Calculated properties

Q: What does PET-OMAD-S (machine-learned potential) give for L21 ScCu2Al?
A: The compression modulus is 107 GPa.

Q: What does DFT-PBEsol give for rocksalt calcium monotelluride (1 GPa)?
A: The electron effective mass is 0.32 m₀.

Task: estimate the DFT-PBEsol result for TiWN (I4_1md).
Answer: average DOS within approximately ±0.2 eV of the Fermi level 0.564 states/eV per atom, Voigt–Reuss–Hill shear modulus 130.1 GPa, E_VRH 336.3 GPa, c11 548.3 GPa, c12 156.0 GPa and c13 177.2 GPa

Q: What does DFT-PBEsol give for rhombohedral aluminium carbide (R-3m) (uniaxial [0001] strain of +2.25%)?
A: The lowest optical-branch frequency at the BZ center (negative for an imaginary mode) is 166.0 cm⁻¹, the isotropic average of the lattice thermal conductivity tensor at room temperature is 23.91 W m⁻¹ K⁻¹, the phonon thermal conductivity κph in the plane normal to c at room temperature is 25.05 W m⁻¹ K⁻¹, the lattice thermal conductivity κL along c at room temperature is 21.62 W m⁻¹ K⁻¹ and the isotropic average of the lattice thermal conductivity tensor at room temperature in the absence of isotopic disorder is 23.97 W m⁻¹ K⁻¹.

Task: estimate the PET-MAD-S 1.6 (machine-learned potential) result for zincblende cadmium(II) telluride ((001) in-plane biaxial strain of -1%).
Answer: strain energy 0.601 meV per atom and average of the two in-plane principal stresses (tension taken as positive) -0.300 GPa

Q: What does DFT-PBEsol give for Pb4SeS3 (Pm-3m)?
A: The ρ is 7.869 g/cm^3, the average nearest-neighbor distance ⟨dNN⟩ is 2.981 Å, the cell length a is 5.961 Å, the mean Se–neighbor distance (6 nearest neighbors) is 2.981 Å and the mean S–neighbor distance (6 nearest neighbors) is 2.981 Å.

Q: What does MACE-MPA-0 (machine-learned potential) give for δ-titanium dihydride (Fm-3m)?
A: The mean atomic volume is 7.1 Å^3/atom.
When TiH2 (Fm-3m) is measured, the volume is 7.25 Å³/atom (diffraction).

Q: What does DFT-PBEsol give for AuCu3-type LaPd3?
A: The EPC constant λ is 0.118 and the electron mean free path at room temperature is 26.48 nm.

Q: What does PET-OMat-S (machine-learned potential) give for ZrGeSb (P4/nmm)?
A: The mean atomic volume is 21.4 Å^3/atom.

Q: What does DFT-PBEsol give for GaAlP2 (P-4m2)?
A: The mean atomic volume is 20.3 Å^3/atom.

Task: estimate the DFT-PBEsol result for lanthanum aluminum germanide (I4_1md) (1.5 GPa) (remark: doubtful).
Answer: average DOS within approximately ±0.2 eV of the Fermi level 0.170 states/eV per atom

Task: estimate the PET-OMat-S (machine-learned potential) result for boron monophosphide (P6_3/mmc).
Answer: formation enthalpy 0.81 eV atom⁻¹
When BP (cubic, F-43m) is measured, the formation enthalpy is -27.6 kcal/mol (298 K).

Task: estimate the DFT-PBEsol result for Ta2VNbC2 (P3m1) (remark: without LO-TO splitting).
Answer: highest Γ-point phonon frequency 676 cm⁻¹

Q: What does PET-OMAD-S (machine-learned potential) give for HfMoCN (P3m1)?
A: The compression modulus is 276 GPa.

Task: estimate the PW91 result for zinc(II) selenide (F-43m) (with the lattice vectors of ZnS).
Answer: electron effective mass 0.12 m₀
Experimentally, unstrained ZnSe (cubic, F-43m) has an electron mass of 0.16 m_e.

Task: estimate the DFT-PBEsol result for Mo2AsSb (P-6m2).
Answer: lowest optical-branch frequency at the BZ center (negative for an imaginary mode) 156.1 cm⁻¹, basal-plane resistivity due to electron-phonon scattering at room temperature 23.80 μΩ·cm, phonon contribution to the c-axis resistivity at room temperature 17.62 μΩ·cm, EPC constant λ 0.334 and electron mean free path at room temperature 5.895 nm